formula & space group & case & functional & remark & result & experiment \\
\hline
Y5GaGe3 & Cm & - & N12 & doubtful: it includes the strain energy of another functional's geometry & E$_{form}$ -0.82 eV/atom & - \\
tetragonal K$_{2}$YScTe$_{8}$ (potassium yttrium scandium telluride) & P422 & - & GGA-PBEsol & - & E$_{form}$ -0.89 eV/atom & - \\
rhombohedral KNa$_{2}$Au$_{3}$P$_{2}$ (potassium sodium gold phosphide) & R$\bar{3}$m & - & vdW-DF-cx & - & hole effective mass m$_{h}$* harmonically averaged over directions 0.208 mₑ & - \\
(11$\bar{2}$0) rhombohedral strontium stannate surface & R$\bar{3}$c & d$_{slab}$ = 5.8 Å & r²SCAN & - & ionisation energy 5.80 eV & SrSnO3 (Pnma): ionisation energy = 7.923 eV (film, 11 nm, in situ UPS) \\
tetragonal La$_{2}$Ag$_{3}$CuSn$_{4}$ intermetallic & P$\bar{4}$m2 & neutral antisite silver on the tin sublattice (Ag$_{\mathrm{Sn}}$) (site 2 of 3), 30-atom supercell, elemental reference states & vdW-DF2 & doubtful: it includes the strain energy of another functional's geometry & E$_{form}$ -0.39 eV & - \\
MgCd3STe3 & R3m & (11-20) surface, 4.5 Å film & HISS & - & electron affinity χ 3.12 eV & - \\
tetragonal MnFeAu$_{8}$Zn$_{6}$ intermetallic & I4/mmm & - & r²SCAN & - & E$_{form}$ -0.19 eV/atom & - \\
orthorhombic ZrCuGa intermetallic & Imm2 & neutral antisite copper on the gallium sublattice (Cu$_{\mathrm{Ga}}$), periodic cell with 24 atoms & rev-vdW-DF2 & - & DOS within ~0.4 eV of E$_{F}$ 0.726 states/eV per atom & - \\
rhombohedral BaRh$_{2}$In intermetallic & R$\bar{3}$m & (10$\bar{1}$0)-oriented surface, d$_{slab}$ = 8.0 Å & GGA-PBEsol & - & DOS within ~0.2 eV of E$_{F}$ 0.702 states/eV per atom & - \\
orthorhombic InGa$_{5}$P$_{3}$As$_{3}$ & Pmm2 & - & HSE & - & theoretical maximum gap around the Fermi energy 1.663 eV; theoretical occupied-unoccupied gap 1.663 eV & - \\
(100) tetragonal Mg$_{2}$Cd$_{3}$Se$_{2}$Te$_{3}$ surface & I$\bar{4}$m2 & d$_{slab}$ = 6.7 Å & WC & - & theoretical band gap E$_{g}$ 1.77 eV & - \\
CaRuSn intermetallic & - & (100) film, approximately 9 Å thick, indexed in the unit cell of the ordered structure & GGA-PBEsol & - & DOS within ~0.2 eV of E$_{F}$ 0.711 states/eV per atom & - \\
orthorhombic Pd$_{2}$In intermetallic & Pnma & (100)-oriented surface, d$_{slab}$ = 8.4 Å & WC & - & DOS within ~0.2 eV of E$_{F}$ 0.427 states/eV per atom & - \\
tetragonal MgWPd$_{6}$ intermetallic & P4/mmm & neutral antisite magnesium on the palladium sublattice (Mg$_{\mathrm{Pd}}$) (next to 2 Mg, 8 Pd and 2 W), 32-atom supercell, elemental reference states & r²SCAN & - & E$_{form}$ 0.40 eV & - \\
A15 V$_{3}$Au & - & cobalt at the gold position (Co$_{\mathrm{Au}}$), site fraction 1/8 & r²SCAN & - & substitution energy -0.24 eV & - \\
Mg3RhPt2In3 & P-62m & - & HSE12 & - & DOS within ~0.2 eV of E$_{F}$ 0.376 states/eV per atom & - \\